Compound & Space group & Case & Functional & Remark & Result & measured \\
\hline
cubic silica (SiO$_2$) & Ia$\bar{3}$ & - & HSE06 & - & calculated least direct gap 7.84 eV & SiO2 (P42/mnm): optical gap = 8.75 eV (single crystal, 290 K, optical absorption threshold) \\
YGeSbTe4 & Pnma & temperature: 900, bands: hse06, carriers: holes, doping: 19 & AMSET without the carriers' screening of phonons (r2SCAN's bands fitted to HSE06's, with spin-orbit coupling) & - & Seebeck coefficient with 10¹⁹ holes per cm³ at 900 K by AMSET 266 μV/K; peak power factor with holes at 900 K by AMSET 8.8 μW/(cm K²); peak power factor with holes at 900 K by AMSET along the best axis 20.4 μW/(cm K²); ratio of the best axis's peak power factor with holes at 900 K by AMSET to the worst axis's at that doping 23.9; peak figure of merit with holes at 900 K for an assumed lattice 0.61 & - \\
tetragonal AgCu$_2$Se$_4$Ta & P$\bar{4}$2m & (001) slab & r2SCAN & - & surface energy 0.4 J/m2 & - \\
chalcopyrite copper aluminum disulfide & - & - & DD-RSH-CAM with spin-orbit coupling & - & calculated band gap 3.9 eV & band gap = 3.45 eV \\
orthorhombic Po$_2$Te$_3$Zr & Cmcm & - & r2SCAN+D4 & - & net moment 0.0 μB/atom & - \\
hexagonal O$_8$W$_3$Zn$_2$ & P6$_3$mc & - & HSE06 & - & net moment 0.0 μB/atom & - \\
hexagonal Laves phase Be$_2$W & - & - & r2SCAN & - & bulk modulus 227 GPa & - \\
tetragonal NbO$_{10}$V$_3$ & I4/mmm & - & r2SCAN+rVV10 & without LO-TO splitting & top optical phonon 1071 cm-1 & - \\
BiGeTe3 & R-3 & temperature: 900, carriers: holes, doping: 19 & strained cells' stresses (r2SCAN+rVV10) & - & longitudinal modulus, as AMSET was given it 43 GPa & - \\
tetragonal N$_2$WZr$_2$ & P4/nmm & - & r2SCAN & - & net moment 0.0 μB/atom & - \\
MgAu2HfS4 & C2/c & - & HSEsol & - & calculated least direct gap 2.44 eV; calculated band gap with spin-orbit coupling 1.82 eV; density 6.86 g/cm³; energy above competing phases 59 meV/atom & - \\
AlCSc$_2$ MAX phase & - & - & r2SCAN & - & bulk modulus 92 GPa & - \\
rhombohedral Ca$_2$NbO$_6$Ti & R$\bar{3}$ & - & G0W0@r2SCAN & - & narrowing of the bands at the Fermi level by G0W0 from r2SCAN 10 %; occupied bandwidth by G0W0 from r2SCAN 0.47 eV; quasiparticle weight Z at the Fermi level by G0W0 from r2SCAN 0.56 & - \\
MgCdSb2 & P21/c & temperature: 300, mass of: Mg, mass: 65.4 & Boltzmann equation in r2SCAN+rVV10, with Mg's mass set to 65.4 & - & share of the lattice thermal conductivity that is tunnelling between modes at 300 K by the Boltzmann equation in r2SCAN, with one element's mass changed 9.72 %; share of the heat-carrying phonons' scattering that is by four-phonon collisions at 300 K by the Boltzmann equation in r2SCAN, with one element's mass changed 10.6 %; free path beyond which half of the heat is carried at 300 K by the Boltzmann equation in r2SCAN, with one element's mass changed 81.1 nm; lattice thermal conductivity along a at 300 K by the Boltzmann equation in r2SCAN, with one element's mass changed 1.60 W/(m K); lattice thermal conductivity along b at 300 K by the Boltzmann equation in r2SCAN, with one element's mass changed 1.41 W/(m K); lattice thermal conductivity along c at 300 K by the Boltzmann equation in r2SCAN, with one element's mass changed 1.52 W/(m K) & - \\
tetragonal O$_4$PaY & P4/mmm & temperature: 300, mass of: Y, mass: 165.0 & Boltzmann equation in r2SCAN, with Y's mass set to 165 & - & mean lattice thermal conductivity at 300 K by the Boltzmann equation in r2SCAN, with one element's mass changed 11.51 W/(m K); lattice thermal conductivity in its best direction at 300 K by the Boltzmann equation in r2SCAN, with one element's mass changed 12.28 W/(m K); lattice thermal conductivity in its worst direction at 300 K by the Boltzmann equation in r2SCAN, with one element's mass changed 9.97 W/(m K); ratio of the best direction's lattice thermal conductivity to the worst's at 300 K by the Boltzmann equation in r2SCAN, with one element's mass changed 1.23; mean lattice thermal conductivity with one isotope of each element at 300 K by the Boltzmann equation in r2SCAN, with one element's mass changed 11.51 W/(m K); mean width of the phonons, as a share of their frequency, at 300 K by the Boltzmann equation in r2SCAN, with one element's mass changed 2.47 % & - \\
tetragonal cesium neptunate (Cs$_2$NpO$_4$) & I4/mmm & - & r2SCAN+U & - & density 6.57 g/cm³; energy above competing phases -101 meV/atom & - \\
triclinic ordered CaHf$_{0.25}$Ti$_{0.75}$SiO$_5$ & P$\bar{1}$ & gap: G0W0, wavelength: 266, thickness: 500 & r2SCAN with independent particles and G0W0's gap, at long wavelengths & - & long-wave refractive index by independent particles 1.85; long-wave birefringence by independent particles 0.123 & - \\
monoclinic Cu$_5$O$_{12}$Rb$_5$ & C2/m & - & r2SCAN+U & - & net moment 0.0 μB/atom & - \\
orthorhombic B$_4$La$_2$PtRh$_5$ & Pmmm & - & r2SCAN & - & volume 14 Å³/atom & - \\
rhombohedral GeI$_2$Lu$_2$ & R$\bar{3}$m & temperature: 300 & r2SCAN+D4 & - & lattice thermal conductivity along c at 300 K by the Boltzmann equation in r2SCAN 0.59 W/(m K) & - \\
orthorhombic Al$_3$Sr & Cmcm & - & r2SCAN & - & bulk modulus 51 GPa & - \\
trigonal C$_3$N$_2$Nb$_2$Ti$_3$ & P$\bar{3}$m1 & - & isotropic Eliashberg theory in r2SCAN & - & superconducting temperature by isotropic Eliashberg theory 11.1 K & - \\
Sr2HgSbO6 & C2/m & - & r2SCAN+rVV10 & - & volume 14 Å³/atom & - \\
OsSi & F-43m & - & HSE06+D3 & - & net moment 0.0 μB/atom & - \\
hexagonal B$_4$CoMg & P6/mmm & - & r2SCAN & - & volume 8 Å³/atom & - \\
trigonal AlCr$_8$Ta$_3$ & P3m1 & - & r2SCAN & - & net moment 0.0 μB/atom & - \\
ReW5TaS22 & P1 & - & an independent-particle absorption spectrum (r2SCAN, shifted to HSE06's gap) & - & calculated height of the onset of absorption above the band gap 0.47 eV; birefringence at 589 nm 0.863; refractive index at 589 nm 3.22 & - \\
rhombohedral Ca$_4$N$_4$ScY & R3m & - & r2SCAN & - & net moment 0.0 μB/atom & - \\
YGeSi & Cmcm & - & r2SCAN & - & volume 21 Å³/atom & - \\
AlSi4C4N & R3m & - & an optimally tuned hybrid & - & calculated band gap 1.4 eV & - \\
tetragonal AcO$_4$V & I4$_1$/a & - & r2SCAN & - & volume 14 Å³/atom & - \\
Fe2CoIr & Fm-3m & - & r2SCAN & - & volume 13 Å³/atom & - \\